DFT results

SrNiSn4 (space group Cmcm) was studied in PBE, from the Fermi surface, where its average unscreened plasma frequency equals 4.53 eV. Ca2HgGa (space group Fm-3m) was studied in r2SCAN, from the Fermi surface, where its average unscreened plasma frequency equals 6.02 eV. Within r2SCAN, from the Fermi surface, ScFeGa5 (space group P4/mmm) is found to have an average unscreened plasma frequency of 3.16 eV. Within r2SCAN, from the Fermi surface, MoH (space group P63/mmc) is found to have an average unscreened plasma frequency of 5.02 eV. W3Mn3C (space group P4/mmm) was studied in r2SCAN, from the Fermi surface, where its average unscreened plasma frequency equals 3.75 eV. SrCaGa6 (space group I-4m2) was studied in r2SCAN+rVV10, from the Fermi surface, where its average unscreened plasma frequency equals 3.71 eV. Within r2SCAN+rVV10, from the Fermi surface, Y2Tl (space group P63/mmc) is found to have an average unscreened plasma frequency of 2.43 eV. Within r2SCAN, from the Fermi surface, Ba4Pd3Si5 (space group P-6m2) is found to have an average unscreened plasma frequency of 2.13 eV. BaGe3 (space group P6_3/mmc) was studied in r2SCAN+rVV10, from the Fermi surface, where its average unscreened plasma frequency equals 5.81 eV. RhIn3 (space group P4_2/mnm) was studied in r2SCAN, from the Fermi surface, where its average unscreened plasma frequency equals 2.61 eV. LiSc3O4 (space group I4/mmm) was studied in r2SCAN, from the Fermi surface, where its average unscreened plasma frequency equals 5.10 eV. Y3Si3Cl2 (space group C2/m) was studied in r2SCAN+rVV10, from the Fermi surface, where its average unscreened plasma frequency equals 2.10 eV. ScPtSi (space group Pnma) was studied in PBE, from the Fermi surface, where its average unscreened plasma frequency equals 3.66 eV. Within r2SCAN, from the Fermi surface, Ti2Sb (space group I4/mmm) is found to have an average unscreened plasma frequency of 2.07 eV. LuNiSi3 (space group Cmmm) was studied in r2SCAN, from the Fermi surface, where its average unscreened plasma frequency equals 4.41 eV. Co3IrN (space group Pm-3m) was studied in r2SCAN, from the Fermi surface, where its average unscreened plasma frequency equals 4.67 eV. Within r2SCAN, from the Fermi surface, Zr3As (space group I-4) is found to have an average unscreened plasma frequency of 1.48 eV. Within r2SCAN, from the Fermi surface, Na6SnSb (space group P-3m1) is found to have an average unscreened plasma frequency of 2.04 eV. Within r2SCAN, from the Fermi surface, VCr2C2 (space group Cmcm) is found to have an average unscreened plasma frequency of 2.58 eV. low-temperature triclinic IrTe2 was studied in r2SCAN+rVV10, from the Fermi surface, where its average unscreened plasma frequency equals 3.26 eV. As measured, IrTe2 (P-3m1) has a plasma energy of 4.84 eV (roughly, in the basal plane, at 300 K, by optical reflectance, on a single crystal). AuTe2Br (space group Cmcm) was studied in r2SCAN, from the Fermi surface, where its average unscreened plasma frequency equals 1.44 eV. Lu2RhCl2 (space group P-3m1) was studied in r2SCAN+rVV10, from the Fermi surface, where its average unscreened plasma frequency equals 2.51 eV. Cu4TeS3 (space group P-3m1) was studied in r2SCAN+rVV10, from the Fermi surface, where its average unscreened plasma frequency equals 3.60 eV. YRhGe (space group Pnma) was studied in a sum over the Fermi surface (r2SCAN on LDA's structure, without spin-orbit coupling), where its average unscreened plasma frequency equals 3.14 eV, its minimum directional plasma frequency equals 2.73 eV, its largest principal value of the plasma frequency tensor equals 3.64 eV, its rms Fermi velocity equals 4.20 10⁵ m/s, its ρ × λ equals 21.8 10⁻¹⁶ Ω m² and its product of bulk resistivity and mean free path along the most favourable axis equals 15.8 10⁻¹⁶ Ω m².